DFT results

r²SCAN+rVV10 gives PbCdS2 [Cm] a shortest distance from Pb to its first shell of neighbours of 2.840 Å and a longest distance from Pb to its first shell of neighbours of 2.896 Å.

PET-OMAD-S (machine-learned potential) predicts that ordered GaP0.5As0.5 [Cm] (+4.5% (001) biaxial strain, out-of-plane dimension fixed) has an energy relative to the unstrained cell of 41.17 meV/atom and a mean in-plane stress, positive in tension of 6.200 GPa.

PBEsol+D3(BJ) predicts that TlSbO2 [P4mm] has a volume of 17 Å³ per atom.

B3PW91 gives ordered Ge0.75Si0.25 [P3m1] (biaxially strained by -1.5% in the (0001) plane) a calculated band gap of 1.3 eV.

GGA-PBEsol predicts that a sheet of ZnGeBr6 has a lattice constant a of 6.420 Å, a mean distance to the nearest neighbour of 2.504 Å and a height between the outermost atoms of 2.915 Å.

GGA-PBEsol gives Sr3La3Ga2O10 [Fmm2] a density of states within about 0.4 eV of the Fermi level of 0.234 states/eV per atom.

When unstrained Bi2Te3 (R-3m) is measured, the smallest direct gap is 0.18 eV. r²SCAN+rVV10 predicts that Bi2Te3 [R-3m] (+2% (0001) biaxial strain, out-of-plane dimension fixed) has a calculated smallest direct gap of 0.622 eV.

GGA-PBE gives AuNiIn [P63/mmc] a density of states within about 0.2 eV of the Fermi level of 0.448 states/eV per atom.

PW91 gives defect pyrochlore CsW2O6 (biaxially strained by -4.5% in the (001) plane) a calculated band gap of 0.0 eV.

EAM (force field) predicts that TiTaCo6 [P4/mmm] (+1.5% biaxial strain in the (100) plane) has an energy relative to the unstrained cell of 2.756 meV/atom and a mean in-plane stress, positive in tension of 2.269 GPa.

BLYP gives TaRhIr2 [P4/mmm] (on the lattice of TaRhCo2) a calculated band gap of 0.0 eV.

PET-MAD-S 1.6 (machine-learned potential) predicts that In6NI3 [Fm-3m] has an energy of formation of 0.1 eV per atom.

PET-OMat-S (machine-learned potential) gives CSi3 [P3m1] a volume of 15 Å³ per atom.

DFT-LDA gives GeSnO2 [P4mm] an energy of formation of -1.4 eV per atom.

HSE06@PBE gives ordered Sn0.25Ge0.25Si0.5O2 [Pm] (biaxially strained by +1.5% in the (001) plane) a calculated smallest direct gap of 4.044 eV.

When ScAlO3 (perovskite, Pnma) is measured, the shear modulus is 140 GPa (isotropic aggregate value). MACE-MPA-0 (machine-learned potential) gives ScAlO3 [R3c] a shear modulus (Hill average) of 102.8 GPa, a Young's modulus (Hill average) of 259.0 GPa, an elastic constant C11 of 367.6 GPa, an elastic constant C12 of 159.9 GPa, an elastic constant C13 of 91.52 GPa and an elastic constant C33 of 249.0 GPa.

When unstrained YN (Fm-3m) is measured, the smallest direct gap is 1.45 eV (powder, optical absorption edge). B3LYP predicts that B1 YN (+0.8% [110] uniaxial strain) has a calculated smallest direct gap of 2.062 eV.

rSCAN predicts that AlNbO4 [Cmmm] (biaxially strained by +1% in the (001) plane) has a hole mass (harmonic mean over directions) of 1.732 m_e.

rigid-ion Morse (force field) predicts that TiSiO4 [P4122] has a volume of 20 Å³ per atom.

DFT-LDA gives HfMoN2 [P-6m2] a density of states within about 0.2 eV of the Fermi level of 0.447 states/eV per atom and a mean Fermi velocity of 4.579 10⁵ m/s.

HSEsol gives Ti2GeO6 [C222] (+1.2% [100] uniaxial strain) a calculated band gap of 5.4 eV.

GGA-PBEsol predicts that Ni3Sn2 [Pnma] has a volume of 15 Å³ per atom.

HSE06@PBE predicts that GeBi3SbTe7 [P3m1] (remark: doubtful: the step to a band edge, which was taken from another method's bands, may not hold here) has a calculated smallest direct gap of 0.578 eV.

SevenNet-l3i5 (machine-learned potential) predicts that Zr3Ti3In2C2 [P-4m2] has an elastic constant C44 of 40.41 GPa.

HSE predicts that LiSbTe2 [C2] (remark: doubtful: it includes the strain energy of another functional's geometry) has an energy relative to the P-3m1 order of 17.45 meV/atom.

revPBE gives ordered SnS0.2Se0.4Te0.4 [Imm2] a volume of 30 Å³ per atom.

Experiment gives MgO (Fm-3m) a formation enthalpy of -601.6 kJ/mol. MACE-MPA-0 (machine-learned potential) gives MgO [R-3m] an energy of formation of -2.8 eV per atom.

r²SCAN gives ordered In0.5Al0.5BN2 [Pm] a hole mass (harmonic mean over directions) of 0.636 m_e.

GGA-PBEsol gives ordered ZnSe0.5Te0.5 [P3m1] (+3% (0001) biaxial strain, out-of-plane dimension fixed) (remark: without LO-TO splitting) a top optical phonon of 199 cm⁻¹.

PBE0 predicts that α-GeTe (at 3 GPa) (remark: doubtful: the step to a band edge, which was taken from another method's bands, may not hold here) has a calculated smallest direct gap of 1.028 eV.

r²SCAN predicts that VCr2Sn [Fm-3m] (remark: doubtful) has a bulk modulus of 122 GPa.

GGA-PBE predicts that Hf2Zr2Cr3Fe5 [P63/mmc] has a net moment of 0.6 μB per atom.